Calculated properties

BrClI2Rb2 in Cm, [001]–[010] shear strain: +3.38% / PBEsol (remark: without LO-TO splitting) / top zone-centre optical mode: 186 1/cm
AlCu2GaO2Se2 in C2 / r2SCAN (remark: without LO-TO splitting) / top zone-centre optical mode: 729 1/cm
La6MnN2Zn in I4/mmm, +2.4% biaxial strain parallel to (110) / PBEsol (remark: without LO-TO splitting) / top zone-centre optical mode: 344 1/cm
MoNb3Ru2 in Cmmm / HSE06 (remark: without LO-TO splitting) / top zone-centre optical mode: 260 1/cm
S7SeSn2Ta2 in P3m1 / rVV10 (remark: without LO-TO splitting) / top zone-centre optical mode: 355 1/cm
O9PbTi4 in C2, constrained to the PbGe4O9 lattice / r2SCAN (remark: without LO-TO splitting) / top zone-centre optical mode: 905 1/cm
NbAl2Mn3 in P4/mmm / PET-OMat-S (machine-learned potential) (remark: without LO-TO splitting) / top zone-centre optical mode: 320 1/cm
Br6SrTh in R-3 / HSE06 (remark: without LO-TO splitting) / top zone-centre optical mode: 188 1/cm
I6Rb3Y in R-3 / PET-MAD-S 1.6 (machine-learned potential) (remark: without LO-TO splitting) / top zone-centre optical mode: 149 1/cm
Au2S2Se2SiZn in C2 / HSE06 (remark: doubtful: it relaxed to a cell whose proportions differ from the given one's by over 8%; without LO-TO splitting) / top zone-centre optical mode: 521 1/cm
In4Au4BiSb3 in P-43m / LDA (remark: without LO-TO splitting) / top zone-centre optical mode: 152 1/cm
BePbTe4Zn2 in P-42m / PBEsol (remark: without LO-TO splitting) / top zone-centre optical mode: 378 1/cm
Se2Sn in R-3m, constrained to the ZrSe2 lattice / LDA (remark: without LO-TO splitting) / top zone-centre optical mode: 257 1/cm
AlCu2InS2Se2 in C2 / HSE06 (remark: without LO-TO splitting) / top zone-centre optical mode: 416 1/cm
Y2Sc2Se3S in Pm, -3% biaxial strain in the (001) plane / HSE06 (remark: without LO-TO splitting) / top zone-centre optical mode: 339 1/cm
AlIn7Sb8 in R3m / PBEsol (remark: without LO-TO splitting) / top zone-centre optical mode: 301 1/cm
CuPt2Y in P4/mmm, constrained to the YPt2Pd lattice / r2SCAN (remark: without LO-TO splitting) / top zone-centre optical mode: 198 1/cm
ilmenite-type GeMgO3, +1.5% biaxial strain parallel to (10-10) / r2SCAN (remark: without LO-TO splitting) / top zone-centre optical mode: 701 1/cm; vs expt.: unstrained GeMgO3 (R-3): highest zone-centre phonon = 722 cm⁻¹ (powder, Raman and infrared spectroscopy)
AgAl2NaS4 in I-4, +2% biaxial strain parallel to (001) / HISS (remark: without LO-TO splitting) / top zone-centre optical mode: 458 1/cm
CuRu5W2 in Amm2 / PBEsol (remark: without LO-TO splitting) / top zone-centre optical mode: 260 1/cm
B3W2 in Imm2 / PBEsol (remark: without LO-TO splitting) / top zone-centre optical mode: 826 1/cm
Au3Pt in C2/m / HSE06 (remark: without LO-TO splitting) / top zone-centre optical mode: 160 1/cm
GaHfMgRh in F-43m / SevenNet-l3i5 (machine-learned potential) (remark: without LO-TO splitting) / top zone-centre optical mode: 238 1/cm
Zr2Se in P63/mmc / GFN1-xTB (tight binding) (remark: doubtful: it relaxed to a cell whose proportions differ from the given one's by over 8%; without LO-TO splitting) / top zone-centre optical mode: 162 1/cm
CaCu4In in F-43m, uniaxially strained by +1.5% along [001] / HSE03 (remark: without LO-TO splitting) / top zone-centre optical mode: 229 1/cm
C3HfNbTa in Imm2, uniaxially strained by -1.5% along [100] / SevenNet-0 (machine-learned potential) (remark: without LO-TO splitting) / top zone-centre optical mode: 575 1/cm
CaPd2Y in P4/mmm / HSE06 (remark: without LO-TO splitting) / top zone-centre optical mode: 203 1/cm
V8Pd in I4/mmm, at 3 GPa / r2SCAN (remark: without LO-TO splitting) / top zone-centre optical mode: 338 1/cm
Mg2Zn2S3Se in Pm, -0.8% uniaxial strain along [010] / PBEsol (remark: without LO-TO splitting) / top zone-centre optical mode: 352 1/cm
Pd6CuAu2Zn3 in Cmmm, at 20 GPa / HSE06 (remark: without LO-TO splitting) / top zone-centre optical mode: 265 1/cm
AsBaFe2P in I4mm, uniaxially strained by -1.5% along [100] / PBEsol (remark: without LO-TO splitting) / top zone-centre optical mode: 430 1/cm
Mg2Rh in I4/mcm / BEEF-vdW (remark: without LO-TO splitting) / top zone-centre optical mode: 312 1/cm